Simulation summary

## Ag2 O2 Pd1 (Immm, #71)
AM05 results
unit-cell edge length a: 2.982 angstrom
b-axis length: 4.491 angstrom
unit-cell edge length c: 10.021 angstrom
experimental value: a = 3.008 Å (X-ray powder diffraction, on the paper's own axes)

## monoclinic Li2ZrO3 (C2/c, #15)
hybrid DFT (HSE06) results
theoretical band gap: 5.60 eV
experimental value: smallest direct gap 5.5 eV (powder, UV-vis diffuse reflectance)